{"formula": "Cu₅Au₄Al", "sg": "P-1", "xc": "r2SCAN", "Ead of F using r²SCAN [eV]": -1.216}
{"formula": "Zn₂SnO₄", "sg": "P4₁22", "case": "(001)-oriented surface, slab: large", "xc": "the study of adsorption in HSE06 (starting from r²SCAN's structures)", "energy of adsorption of OH from the Heyd–Scuseria–Ernzerhof (HSE06) functional [eV]": 1.74}
{"formula": "ThAsTe", "sg": "P4/nmm", "xc": "r2SCAN", "computed energy band gap [eV]": 0.00}
{"formula": "TeF4", "sg": "P212121", "case": "interstitial Cl", "xc": "the study of a defect in DD-RSH-CAM (with r²SCAN+rVV10's lattice and size correction)", "donor level below the CBM (DD-RSH-CAM) [eV]": 4.63, "DD-RSH-CAM acceptor ionisation energy of the defect, measured from the valence band edge [eV]": 3.75, "DD-RSH-CAM energy separation between the deepest defect level and the nearer of the VBM and CBM [eV]": 3.75}
{"formula": "Ca₈NiPt₇F₄₈", "sg": "R-3", "xc": "r²SCAN0", "mean atomic volume [A^3/atom]": 14.6}
{"formula": "Mg₆Cu₁₆Si₇", "sg": "Fm-3m", "xc": "r2SCAN", "shear modulus of elasticity [GPa]": 66, "modulus of elasticity [GPa]": 167}
{"formula": "Ba₄In₆O₁₃", "sg": "Iba2", "xc": "HSE06", "computed direct band gap [eV]": 1.63, "computed electronic band gap Eg with SOC included [eV]": 1.63}
{"formula": "NbSeBr₃", "sg": "P2/c", "xc": "HSE06", "computed direct band gap [eV]": 1.82, "computed electronic band gap Eg with SOC included [eV]": 1.68}
{"formula": "TaNbC", "sg": "P3m1", "case": "Zn at an interstitial site (Znᵢ)", "xc": "r2SCAN", "E_bind (single Zn interstitial) [eV]": -3.96, "insertion voltage for a single Zn atom [V]": -1.98, "ΔV on adding one Zn atom [Å³]": 16.8, "change in the cell's net magnetic moment due to a single zinc interstitial [Bohr magnetons]": 0.00}
{"formula": "ordered Ba₀.₅Sr₀.₅O", "sg": "R-3m", "xc": "HSE06", "magnetic moment [μB per atom]": 0.00}
{"formula": "epsilon-Ag2V4O11", "sg": "C2/m", "xc": "r2SCAN", "static εr": 33.7}
{"formula": "CoIr", "sg": "I41/amd", "case": "(112) surface, slab: large", "xc": "r2SCAN", "Ead of O using r²SCAN [eV]": 0.18, "*CO adsorption energy ΔE from r2SCAN [eV]": -2.25, "r2SCAN adsorption energy of O relative to that of CO [eV]": 2.434}
{"formula": "Ba₂Ge₂Te₅", "sg": "Pna2₁", "xc": "r²SCAN+rVV10", "heat of formation [eV per atom]": -1.03}
{"formula": "Ca7Mn(O2)8", "sg": "P1", "xc": "r²SCAN0", "computed energy band gap [eV]": 6.10}
{"formula": "Bi₁₀Te₃", "sg": "R-3m", "xc": "r²SCAN+D4", "mass per unit volume [g cm⁻³]": 8.84, "E_hull (compound itself excluded from the hull) [meV/atom]": 6, "density of states at the Fermi energy [per eV per atom]": 0.06}
{"formula": "GdNi₁₂B₆", "sg": "R-3m", "xc": "r2SCAN", "remark": "the magnetic order is undecided", "maximum magnetic moment on an individual atom [Bohr magnetons]": 7.05, "μ_0M_s [T]": 0.00, "Fermi-level spin polarization magnitude [%]": 0.00, "FM stabilisation energy against the most favourable competing order [meV per magnetic atom]": -1}
{"formula": "NiV2O6", "sg": "P-1", "case": "(010) surface", "xc": "r²SCAN+U", "energy of adsorption Ead of H bound to an anion [eV]": -0.41}
{"formula": "Sc2TiN3", "sg": "P-3m1", "xc": "r2SCAN", "mean surface energy of the equilibrium morphology [J/m²]": 1.39, "fraction of the Wulff shape covered by the predominant {hkl} family [%]": 100, "flatness of the equilibrium crystal habit": 1, "equilibrium crystal shape (ECS) elongation": 1.01, "sphericity of the equilibrium crystal shape": 0.81, "E_f of a 5 nm nanoparticle [eV per atom]": -1.966}
{"formula": "Sc₅Mo₂", "sg": "I4/mmm", "xc": "r2SCAN", "B0 [GPa]": 79}
{"formula": "Sr₃Sb₄", "sg": "Fdd2", "xc": "r²SCAN+rVV10", "heat of formation [eV per atom]": -1.01}
{"formula": "K4MgCl6", "sg": "R-3c", "xc": "r²SCAN+rVV10", "shear modulus of elasticity [GPa]": 13, "modulus of elasticity [GPa]": 33}
{"formula": "UPt", "sg": "Cmcm", "experiment": "volume 21.93 Å³/atom (diffraction)", "xc": "r2SCAN", "mean atomic volume [A^3/atom]": 22.9}
{"formula": "Zr₃AlC₂ MAX phase", "case": "compare: mixture", "xc": "PBEsol", "volume V from the PBE functional revised for solids (PBEsol) [A^3/atom]": 15.63, "PBEsol formation enthalpy ΔHf at 0 K [eV per atom]": -0.803}
{"formula": "ZrNb₅C₆", "sg": "C2/m", "xc": "LDA", "heat of formation [eV per atom]": -0.69}
{"formula": "TlPd2Te3", "sg": "P-3m1", "xc": "r²SCAN+rVV10", "mean atomic volume [A^3/atom]": 26.2}
{"formula": "HgBiAs", "sg": "C2/m", "xc": "r²SCAN+rVV10", "heat of formation [eV per atom]": 0.02}
{"formula": "Ni₃In₇", "sg": "Im-3m", "xc": "r2SCAN", "magnetic moment [μB per atom]": 0.00}
{"formula": "Cu₂SiO₃", "sg": "P2₁2₁2₁", "xc": "r2SCAN", "heat of formation [eV per atom]": -1.60}
{"formula": "ordered Mg₀.₅Zn₀.₅Se", "sg": "P-4m2", "xc": "r²SCAN+rVV10", "mean atomic volume [A^3/atom]": 24.2}
{"formula": "AgInTeSe", "sg": "I2₁2₁2₁", "xc": "QSGW with the vertex", "quasiparticle band gap from QSGW including vertex corrections [eV]": 1.24, "minimum direct band gap from QSGW with vertex corrections [eV]": 1.24}
{"formula": "Tl₃GeTe₃", "sg": "P-1", "case": "neutral Tl vacancy defect (Vac_Tl), Tl-rich", "xc": "r²SCAN+rVV10", "defect formation energy [eV]": 1.10}
{"formula": "Cr₅N₆", "sg": "P6₃/mcm", "xc": "r²SCAN+U", "mean atomic volume [A^3/atom]": 9.0}